First-principles data

crystal; system; functional; volume [Å³/atom]; measured
A15 Nb3Sb; -0.8% biaxial strain in the (001) plane; SevenNet-l3i5 (machine-learned potential); 18.6; unstrained Nb3Sb (Pm-3n): volume = 18.24 Å³/atom (diffraction)